Calculated properties

Compound; Space group; System; Functional; Calculated minimum vertical band gap [eV]; observed
In₂Ga₂PSbAs₂; #5; under 4 GPa pressure; PBE+D3; 0.240; -
SrSi₆N₈; #44; -; HSE06@PBE; 4.882; -
RbLaAu₄O₈; #82; -; HSE06@PBE; 3.258; -
ordered SnS₁.₅Te₀.₅; #166; +2% [112̄0] uniaxial strain; HSE03; 0.472; -
wurtzite MgS; P63mc; -0.8% biaxial strain in the (0001) plane; GW (G0W0@PBE); 5.213; -
Y2ScAlO6; P4/mmm; on the lattice of Bi2ScAlO6; GGA-PBEsol; 2.321; -
ordered Sn₀.₂₅Si₀.₇₅O₂; #65; -1.2% [100] uniaxial strain; HSE06@PBE; 5.450; -
ZrMoO5; Pm; -2% biaxial strain in the (010) plane; GGA-PBEsol; 0.780; -
CaC2-type SrC₂; -; -; GGA-PBEsol; 2.370; -
InAlO3; R32; +0.5% biaxial strain in the (0001) plane; HSE06@PBE; 4.442; -
Hf2SSe3; P3m1; -; HSE06@PBE; 2.129; Hf2SSe3 (alloy, P-3m1): band gap = 1.35 eV (300 K, optical absorption edge)
Ce3ZrO8; C2/m; at 20 GPa; GGA-PBEsol; 2.286; -
In₂Ga₂P₃As; #25; +2% [100] uniaxial strain; PBE+D3; 0.663; -
Ge₆STe₅; #1; biaxial ε_∥ = +1%, (001) plane; GGA-PBEsol; 0.586; -
KLaTi₂O₆; #38; -; HSEsol; 3.867; -
PbAl₂ZrSe₆; #121; -; HSE06 hybrid DFT; 0.433; -